Within hybrid DFT (HSE06), rhombohedral bismuth ferrite (remark: without LO-TO splitting) is found to have a highest zone-center phonon of 675 cm-1. In the lab, BiFeO3 (R3c) shows a highest zone-centre phonon of 598.84 cm⁻¹ (R3c, E mode, highest Raman-active mode).
Within r2SCAN+D3(BJ), Mo1 S1 Te1 (Cm, no. 8) ([010] axis strained uniaxially by -1.5%) is found to have a longest distance from Mo to its first shell of neighbours of 2.731 Å and a mean transverse strain of 0.318 %.
monoclinic arsenic telluride (+2% biaxial (001) strain at constant perpendicular cell length) was studied in DD-r2SCANH, where its computed band gap equals 0.55 eV. As measured, unstrained As2Te3 (C2/m) has a band gap of 1.0 eV (298 K).
Within GLLB-SC, B5 N4 Sb1 (I-4, no. 82) is found to have a hole mass (harmonic mean over directions) of 0.894 m_e.
Within MACE-MPA-0 (machine-learned potential), orthorhombic cadmium stannate (ε_biax = -1.2% in the (100) plane) is found to have a volume of 13.0 Å³/atom. In experiments on unstrained Cd2SnO4 (Pbam), the volume is 12.51 Å³/atom (diffraction).
Ge2 Ni1 Pd2 Ru1 (P-4m2, no. 115) ([001] axis strained uniaxially by +1.5%) was studied in DFT-PBEsol (remark: without LO-TO splitting), where its highest zone-center phonon equals 280 cm-1.
Within r2SCAN+rVV10, Cu1 Hf1 Ni1 Rh1 (Pmmm, no. 47) (ε_biax = -0.8% in the (001) plane) is found to have a density of states within about 0.2 eV of the Fermi level of 0.265 states/eV per atom, a mean Fermi velocity of 3.069 10⁵ m/s, an energy relative to the unstrained cell of 1.794 meV/atom and a mean in-plane stress, positive in tension of -2.675 GPa.
Within hybrid DFT (HSE06), wurtzite-stannite Cu2CdGeS4 (Pmn21) is found to have a formation energy of -0.55 eV/atom.
Within DFT (r2SCAN), Au1 Ta4 (I4/m, no. 87) (ε_biax = -1% in the (110) plane) is found to have a density of states within about 0.2 eV of the Fermi level of 0.812 states/eV per atom, an energy relative to the unstrained cell of 2.931 meV/atom and a mean in-plane stress, positive in tension of -2.706 GPa.
N3 Ru1 Zr2 (P-3m1, no. 164) was studied in rev-vdW-DF2 (remark: doubtful: it includes the strain energy of another functional's geometry), where its formation energy equals -1.22 eV/atom.
Within DFT-PBEsol, MoSi2-type Au2Al (I4/mmm, no. 139) ([110] axis strained uniaxially by +1.6%) (remark: without LO-TO splitting) is found to have a highest zone-center phonon of 209 cm-1.
Within r2SCAN+D3(BJ)-ATM, Mg1 O2 Sr1 (P4/mmm, no. 123) is found to have an electron effective mass of 0.31 m_e.